Computed values

| compound | symmetry | case | method | remark | result | measured |
|---|---|---|---|---|---|---|
| CaGa2Ni2 | - | slab cut parallel to the (100) plane, ≈8 Å thick, Ca → Sr substitution at the outermost Ca sites | r2SCAN meta-GGA | - | DOS within ~0.2 eV of EF 0.566 states/eV per atom | - |
| beta-O4SiSr2 | - | Sr-site Re (17-fold site), site fraction 1/16 | r2SCAN meta-GGA | doubtful | calculated width of the largest electronic gap close to EF 1.614 eV | - |
| PtTe | P42/mmc | - | HISS+SOC | doubtful | calculated energy gap 0.50 eV | PtTe (R-3m): band gap = 0 eV (a metal, no gap) |
| Ge5SSe3Te | R3m | Ge-site Ga (next to 3 S), site fraction 1/20 | DFT-LDA | - | calculated width of the largest electronic gap close to EF 0.241 eV; calculated electronic gap between occupied and empty levels 0.000 eV | - |
| Ca3ZnAl3Ge2 | P-62m | (10-10) surface, 18.1 Å film | HSE06 hybrid DFT | - | WF 2.87 eV | - |
| Al8CuIrPt2 | C222 | neutral missing Pt atom (next to 8 Al and 2 Cu), 36-atom supercell, referenced to the pure elements | r2SCAN-L | doubtful: it includes the strain energy of another functional's geometry | formation energy E_f 2.55 eV | - |
| Cu4Hf10MoW | Cmmm | - | DFT-LDA | doubtful: it includes the strain energy of another functional's geometry | ΔEf -0.01 eV atom⁻¹ | - |
| Al2IrNi2RhTi2 | P-4m2 | - | DFT (PBEsol) | - | DOS within ~0.4 eV of EF 0.804 states/eV per atom | - |
| BaPd2Au | R-3m | (10-10) surface, 4.0 Å film | MS-B86bl | - | WF 3.09 eV | - |
| Ag3PSe4 | Pmn21 | Se-site Si (site 1 of 3), 12.5% Si substitution | HSE06 hybrid DFT | - | calculated electronic gap between occupied and empty levels 0.000 eV | - |
| MoNi2 | P6/mmm | - | r2SCAN+rVV10 | - | ΔEf -0.02 eV atom⁻¹ | - |
| AgCuSr | - | slab cut parallel to the (11-20) plane, ≈11 Å thick, Ag → Cd substitution at the outermost Ag sites | DFT (PBEsol) | - | average distance from each atom to its closest neighbor 2.772 Å; vertical distance between the top and bottom atoms 9.390 Å; distance from a substituted site to the nearest host atom in the film 2.568 Å | - |
| CrNb4Si3 | - | slab cut parallel to the (101) plane, ≈9 Å thick, Nb → Ta substitution at the outermost Nb sites | HSE06 hybrid DFT | - | calculated energy gap 0.00 eV | - |
| Al2BP2As | I-4m2 | (100) surface, 9.1 Å film | rSCAN | - | electron affinity (EA) 5.11 eV | - |
| AlB5Ga2N8 | R3m | - | r2SCAN+D3(BJ) | - | mean high-frequency relative permittivity 4.863; n∞ (orientational average) 2.205 | - |
| CaGd2O4 | Fd-3m | - | r2SCAN meta-GGA | - | calculated width of the largest electronic gap close to EF 3.951 eV; calculated electronic gap between occupied and empty levels 3.951 eV | - |